Simulation summary

compound	experimental value	functional	ordinary refractive index	refractive index nc (E ∥ c)
18H-SiC	SiC (6-layer polytype, P63mc): refractive index 2.65 (at 589.3 nm, in the basal plane); SiC (6H, P63mc): refractive index 2.68 (at 620 nm, along c, 293 K)	r2SCAN	2.561	2.607